We ran r2SCAN+rVV10 on Li₂ScInBr₆ in P3̄ and found that its formation energy per atom is -1.59 eV per atom.
When Ga₂SbAs in Pmc2₁ is calculated with r2SCAN+rVV10, the cell volume per atom is 25.4 Å³/atom.
We ran HSE06+D3 on Sc2OCl in P-3m1 and found that its calculated bandgap energy is 0.00 eV.
We ran r2SCAN+U on KFeO2 in C222 and found that its calculated bandgap energy is 2.97 eV.
We ran DFT-r2SCAN on Ti₅Be₂B₄ in Immm and found that its ρ_calc is 4.13 g/cm^3, its signed distance to the hull of all other phases (positive above) is 62 meV/atom, its cohesive energy per atom is 5.73 eV per atom and its density of states at the Fermi energy is 0.32 per eV per atom.
When K₂TcBr₆ in P4/mnc is calculated with r2SCAN+rVV10, the formation energy per atom is -1.27 eV per atom.
We ran DFT-PBE on K₂CoCl₆ in Fm3̄m and found that its cell volume per atom is 26.0 Å³/atom.
We ran r2SCAN+D3 on Bi₂TeO₆ in R3̄ and found that its ρ_calc is 7.89 g/cm^3 and its signed distance to the hull of all other phases (positive above) is 104 meV/atom.
When Ca₅Se₄I₂ in R3m is calculated with DFT-HSE06, the calculated bandgap energy is 3.16 eV.
We ran DFT-HSE06 on Sr₂HgSnTe₄ in P4/mmm and found that its cell volume per atom is 34.2 Å³/atom.
We ran DFT-r2SCAN on GdAsSe in P4/nmm and found that its formation energy per atom is -1.62 eV per atom.
We ran DFT-HSE06 on La₃AgGeS₇ in P6₃ and found that its calculated minimum direct energy gap is 2.99 eV, its ρ_calc is 4.90 g/cm^3 and its signed distance to the hull of all other phases (positive above) is -36 meV/atom. Measurements on La3AgGeS7 (P63) find a band gap of 2.5 eV (hexagonal) and a density of 4.966 g/cm³ (hexagonal, calculated from X-ray cell).
When h-gallium telluride is calculated with DFT-HSE06, the calculated minimum direct energy gap is 1.50 eV. As measured, GaTe (P63/mmc) has a smallest direct gap of 1.45 eV (film, optical transmission).
We ran r2SCAN+rVV10 on WOCl3 in P42/n and found that its total magnetic moment per atom is 0.00 Bohr magnetons per atom.
We ran r2SCAN+D4 on POCl₃ in P2₁/c and found that its ρ_calc is 2.04 g/cm^3 and its signed distance to the hull of all other phases (positive above) is 7 meV/atom.
We ran DFT-HSE06 on AlOCl (aluminum oxychloride) in I4/m and found that its calculated minimum direct energy gap is 5.96 eV.
When SrMnCuGe₂ in P4₂/mmc is calculated with DFT-r2SCAN, the total magnetic moment per atom is 0.00 Bohr magnetons per atom.
We ran DFT-r2SCAN on Cd₂Mn₃CrO₈ in R3̄ (remark: the magnetic order is undecided) and found that its maximum magnetic moment on an individual atom is 3.28 μB, its magnetization is 0.50 T and its E(lowest non-FM order) − E(FM) is 0.0 meV per magnetic atom.
When Na₂ScInBr₆ in C2/m is calculated with DFT-HSE06, the calculated minimum direct energy gap is 2.48 eV.
We ran DFT-HSE06 on Rb₄Au₂O in I4/mmm and found that its calculated minimum direct energy gap is 1.39 eV.
We ran DFT-PBE on GdYIr3Ga in R3m and found that its calculated bandgap energy is 0.00 eV.
We ran r2SCAN+U on AgMoF₈ in P2₁ and found that its formation energy per atom is -2.16 eV per atom.
We ran r2SCAN+rVV10 on Ir3Sb2Te4 in P21/c and found that its cell volume per atom is 22.5 Å³/atom.
When PrPt₄B in P6/mmm is calculated with DFT-r2SCAN, the formation energy per atom is -0.85 eV per atom.